First-principles data

In4ISe2S [#8]; SCAN; calculated energy band gap: 0.0 eV
SbSBr [Pnma], +1% biaxial strain in the (010) plane; PBE+D3(BJ); calculated energy band gap: 1.7 eV; vs experiment: unstrained SbSBr (Pnma): optical gap = 2.22 eV (optical absorption)
H2NiO2 [#164]; HSE06 hybrid DFT; calculated energy band gap: 4.6 eV; vs experiment: band gap = 3.5 eV (powder, UV-Vis diffuse reflectance edge)
GeSi5N8 [I-4], +3% biaxial strain in the (100) plane; HSE06@PBE; calculated energy band gap: 4.9 eV